PET-OMAD-S (machine-learned potential) run on beta-InGaO3, uniaxially strained by -0.5% along [010] finished: volume = 12 Å³ per atom [observed: unstrained InGaO3 (P63/mmc): volume = 11.42 Å³/atom (diffraction)]
DFT (PBE) run on B1 YTe finished: bulk modulus = 62 GPa [observed: bulk modulus = 67 GPa (powder, high-pressure energy-dispersive XRD)]
DFT (PBE) run on Sc2SeTe2 (space group #187), (0001) biaxial strain, ε = -1% finished: volume = 30 Å³ per atom
DFT (PBE) run on AuGaBr4, two-dimensional structure, lattice parameters set to AgGaBr4 values finished: electron affinity = 4.7 eV
PBE0@PBE run on ordered SnS0.5Se1.5 (space group #164), (0001) biaxial strain, ε = -3% finished: calculated smallest direct gap = 2.040 eV
hybrid DFT (HSE06) run on In3GaTe2Se2 (space group #5), uniaxial ε_[001] = -2.4%, ε_⊥ = 0 finished: calculated band gap = 0.6 eV
DFT (PBE) run on C15 ZrCo2 (space group Fd-3m), no spin finished: lattice constant a = 6.890 Å, density = 8.494 g/cm³, mean distance to the nearest neighbour = 2.576 Å [observed: ZrCo2 (Fd-3m): density = 8.46 g/cm³; ZrCo2 (MgCu2 type (C15), Fd-3m): a = 6.954 Å (X-ray diffraction)]
MEAM (force field) run on MnFeCo2 (space group #10) finished: bulk modulus = 192 GPa
DFT (r2SCAN) run on Zn3SeTe2 (space group #12) finished: calculated band gap = 0.0 eV
DFT (r2SCAN) run on Ti2WMoC4 (space group #12), (001) biaxial strain, ε = +3% finished: density of states within about 0.2 eV of the Fermi level = 0.318 states/eV per atom, energy relative to the unstrained cell = 36.94 meV/atom, mean in-plane stress, positive in tension = 18.35 GPa
DFT (r2SCAN) run on MgSnGe2Sb4 (space group #8) finished: shortest distance from Mg to its first shell of neighbours = 2.927 Å, longest distance from Mg to its first shell of neighbours = 3.463 Å
DFT (PBE) run on ordered CoGa0.5Al0.5 (space group #123), (100) biaxial strain, ε = -0.8% finished: lowest optical phonon at the zone centre (negative if imaginary) = 186.9 cm⁻¹
PET-OMat-S+D3(BJ) (machine-learned potential) run on Hf3Ge3N8 (space group #44) finished: volume = 12 Å³ per atom
DFT (PBE) run on Ba4PbTi5O15 (space group #123), (001) biaxial strain, ε = +0.75% finished: calculated band gap = 1.8 eV
rSCAN run on rock-salt BaS (space group Fm-3m) finished: energy of formation = -2.4 eV per atom [observed: formation enthalpy = -460 kJ/mol (298 K)]
DFT (PBEsol) run on AgCu2Sn (space group Pmn21) finished: lattice constant a = 4.438 Å, lattice constant b = 5.024 Å, lattice constant c = 5.514 Å, density = 9.554 g/cm³, mean distance to the nearest neighbour = 2.706 Å, shortest distance from Cu to its first shell of neighbours = 2.685 Å
PBE+D3(BJ) run on ordered Mg0.25Zn0.75O (space group #38), (010) biaxial strain, ε = -2.4% finished: hole mass (harmonic mean over directions) = 0.660 m_e, energy relative to the unstrained cell = 9.257 meV/atom, mean in-plane stress, positive in tension = -5.046 GPa
DFT (PBE) run on Sn2GeSiO8 (space group #35), (010) biaxial strain, ε = +1.5% finished: longest distance from Ge to its first shell of neighbours = 2.029 Å, strain normal to the (010) plane = -0.522 %
DFT (r2SCAN) run on fcc Pb finished: volume = 31 Å³ per atom [observed: volume = 30.33 Å³/atom (diffraction)]
DFT (PBE) run on PdCu4Al4Sn (space group #8), under biaxial strain of +1.5% in the (001) plane, other dimensions fixed (remark: doubtful: the k-mesh, or the interpolation on it, may be too coarse) finished: density of states within about 0.2 eV of the Fermi level = 0.243 states/eV per atom
DFT (PBEsol) run on HfTa3NbC5 (space group #107), under biaxial strain of +1.5% in the (100) plane, other dimensions fixed finished: mean distance to the nearest neighbour = 2.245 Å, shortest distance from Ta to its first shell of neighbours = 2.230 Å, longest distance from Ta to its first shell of neighbours = 2.265 Å
DFT (PBEsol) run on CsRbPbBrI5 (space group #44) (remark: doubtful) finished: density of states within about 0.2 eV of the Fermi level = 0.363 states/eV per atom
DFT (PBEsol) run on MgCdSn2O6 (space group #146) finished: calculated smallest direct gap = 1.691 eV
PET-MAD-S 1.6 (machine-learned potential) run on Y2In3GaN6 (space group #8) finished: lowest optical phonon at the zone centre (negative if imaginary) = 74.15 cm⁻¹
hybrid DFT (HSE06) run on MgCd2ZnSe4 (space group R3m) finished: calculated band gap = 2.0 eV
AM05+U run on Ba2SrTi3O9 (space group #65) finished: mean electron mass = 0.60 electron masses
DFT (PBEsol) run on SnSi7C4Ge4 (space group #156), (0001) biaxial strain, ε = +1.6% finished: strain normal to the (0001) plane = -0.647 %
rSCAN run on L10 NbIr finished: calculated band gap = 0.0 eV [observed: NbIr (phase not stated): band gap = 0 eV (a metal, no gap)]
PET-OMAD-S (machine-learned potential) run on chalcopyrite CuGaTe2, (001) biaxial strain, ε = -0.8% finished: energy relative to the unstrained cell = 0.669 meV/atom, mean in-plane stress, positive in tension = -0.504 GPa
DFT (PBEsol) run on KLiTe (space group #129), (001) biaxial strain, ε = -1.5% (remark: doubtful) finished: hole mass (harmonic mean over directions) = 0.600 m_e
DFT (r2SCAN) run on ScInGa2O6 (space group R3), +1.5% biaxial strain in the (0001) plane finished: volume = 11 Å³ per atom
DFT (PBEsol) run on Ba2SnTiO6 (space group #225) finished: calculated band gap = 2.7 eV